Calculated properties

When In2SeS (P-3m1) (-0.5% biaxial strain in the (0001) plane) is calculated with PBEsol+D3(BJ), the hole mass (harmonic mean over directions) is 0.189 m_e, the energy relative to the unstrained cell is 0.355 meV/atom and the mean in-plane stress, positive in tension is -0.448 GPa.

We ran GGA-PBE on cubic S$_3$Sb$_2$Y$_4$ (#215) and found that its formation energy is -1.05 eV per atom.

When cubic NdO$_2$ (#225) (4 GPa) is calculated with WC, the density of states within about 0.2 eV of the Fermi level is 2.616 states/eV per atom, the mean Fermi velocity is 0.373 10⁵ m/s, the spin polarisation near the Fermi level is 100 % and the largest spin moment on one atom is 2.293 μB.

When MgCdPb2O4 (P4mm) is calculated with rev-vdW-DF2, the volume is 16.4 Å³ per atom.

When monoclinic Br$_3$K$_4$P$_3$ (#8) is calculated with GGA-PBE, the volume is 42.4 Å³ per atom.

When orthorhombic BiBrO (#62) is calculated with r²SCAN+D3(BJ), the mean electron effective mass is 0.59 electron masses.

We ran PET-MAD-S 1.6 (machine-learned potential) on BaCd2Sb2 (P-3m1) and found that its elastic constant C44 is 14.85 GPa, its Poisson's ratio (Hill average) is 0.287, its longitudinal speed of sound in a polycrystal is 3.262 km/s, its transverse speed of sound in a polycrystal is 1.784 km/s and its elastic Debye temperature is 185.2 K.

When tetragonal AgCl$_2$Li (#123) is calculated with GGA-PBE, the volume is 20.4 Å³ per atom.

We ran GGA-PBEsol on orthorhombic AlAsNi$_2$ (#26) (+3% (100) biaxial strain) and found that its lattice constant a is 3.436 Å, its lattice constant b is 5.735 Å, its lattice constant c is 5.409 Å, its density is 6.832 g/cm³, its mean distance to the nearest neighbour is 2.352 Å and its shortest distance from Al to its first shell of neighbours is 2.387 Å.

When CuS (Fm-3m) is calculated with rev-vdW-DF2, the density of states within about 0.2 eV of the Fermi level is 0.534 states/eV per atom, the mean Fermi velocity is 7.526 10⁵ m/s and the energy relative to the P63/mmc structure is 80.30 meV/atom.

When trigonal ordered Hf$_{0.2}$Ti$_{0.8}$S$_{0.6}$Se$_{1.4}$ (#156) is calculated with r²SCAN, the density of states within about 0.4 eV of the Fermi level is 0.190 states/eV per atom.

When CoPt3GeSi3 (Pm) is calculated with DFT-LDA, the formation energy is -0.64 eV per atom.

When rhombohedral ordered PbZr$_{0.5}$Ti$_{0.5}$O$_3$ (#160) (uniaxially strained by -2% along [0001]) is calculated with GGA-PBEsol, the lattice constant a is 5.734 Å, the lattice constant c is 13.88 Å, the density is 8.183 g/cm³, the mean distance to the nearest neighbour is 2.059 Å, the shortest distance from Pb to its first shell of neighbours is 2.457 Å and the longest distance from Pb to its first shell of neighbours is 2.502 Å.

We ran GGA-PBEsol on tetragonal CoFe$_5$NiPt (#123) (uniaxially strained by +0.8% along [010]) and found that its volume is 11.7 Å³ per atom.

When a sheet of ZnGe2O3 is calculated with DFT-LDA, the electron affinity is 2.80 eV.

Experimentally, unstrained SiO2 (P3221) has a volume of 12.54 Å³/atom (diffraction). When SiO2 (P6322) (+2.4% biaxial strain in the (0001) plane) is calculated with non-SCC DFTB (tight binding), the volume is 15.4 Å³ per atom.

We ran PBE+U on tetragonal ordered Ba$_{0.5}$Ca$_{0.5}$TiO$_3$ (#121) and found that its volume is 12.5 Å³ per atom.

When tetragonal ordered W$_{0.75}$Mo$_{0.25}$O$_3$ (#75) (uniaxial strain ∥ [001]: -3%, transverse dimensions constant) is calculated with GGA-PBE (remark: doubtful), the hole mass (harmonic mean over directions) is 3.958 m_e.

When monoclinic Co$_3$Ni$_3$Pd$_4$ (#8) is calculated with GGA-PBEsol, the net magnetic moment is 0.90 μB per atom.

We ran PET-OMAD-S (machine-learned potential) on monoclinic Ge$_3$Si$_2$Sn (#8) and found that its formation energy is 0.06 eV per atom.

We ran MACE-MPA-0 (machine-learned potential) on CuAu-ordered Ga2PAs (P-4m2) and found that its lowest optical phonon at the zone centre (negative if imaginary) is 88.71 cm⁻¹.

We ran rSCAN on Ge3Si (P3m1) and found that its volume is 22.2 Å³ per atom.

When ScInO3 (P63/mmc) is calculated with PW91, the calculated smallest direct gap is 2.436 eV.

When YSc4N5 (R-3m) (-4.5% biaxial strain in the (0001) plane) is calculated with GGA-PBEsol, the energy relative to the unstrained cell is 75.27 meV/atom and the mean in-plane stress, positive in tension is -23.99 GPa.

In the lab, IrNa4O4 (I4/m) shows a = 7.184, c = 4.725 Å (tetragonal, 300 K, powder XRD). When tetragonal IrNa$_4$O$_4$ (#87) is calculated with GGA-PBE, the lattice constant a is 7.262 Å, the lattice constant c is 4.762 Å, the density is 4.605 g/cm³ and the mean distance to the nearest neighbour is 2.101 Å.

Measurements on unstrained O3Sc2 (bixbyite, Ia-3) find a band gap of 6.3 eV. We ran HSEsol on rhombohedral O$_3$Sc$_2$ (#167) (in the unit cell of In$_2$O$_3$) and found that its calculated smallest direct gap is 5.795 eV.

In experiments on unstrained BV (Cmcm), the volume is 9.16 Å³/atom (295 K, diffraction). We ran GGA-PBE on CrB-type BV (+0.75% (001) biaxial strain) and found that its volume is 9.2 Å³ per atom.

When Mg2SnS3 (Immm) is calculated with PBE+D3(BJ), the formation energy is -1.14 eV per atom.

When PtSn2 (I4/mmm) (on the lattice of PtBi2) is calculated with rSCAN, the calculated band gap is 0.00 eV.

We ran GGA-PBEsol on tetragonal ordered GaP$_{0.25}$As$_{0.75}$ (#115) (in the unit cell of Al$_4$PAs$_3$) and found that its mean distance to the nearest neighbour is 2.429 Å and its mean distance from the Ga site to its 4 nearest neighbours is 2.437 Å.

When monoclinic GeIrPt$_3$Si$_3$ (#6) is calculated with SevenNet-0 (machine-learned potential), the bulk modulus is 153 GPa.

We ran PW91 on orthorhombic TiW$_2$ (#69) and found that its density of states within about 0.2 eV of the Fermi level is 0.982 states/eV per atom and its mean Fermi velocity is 4.674 10⁵ m/s.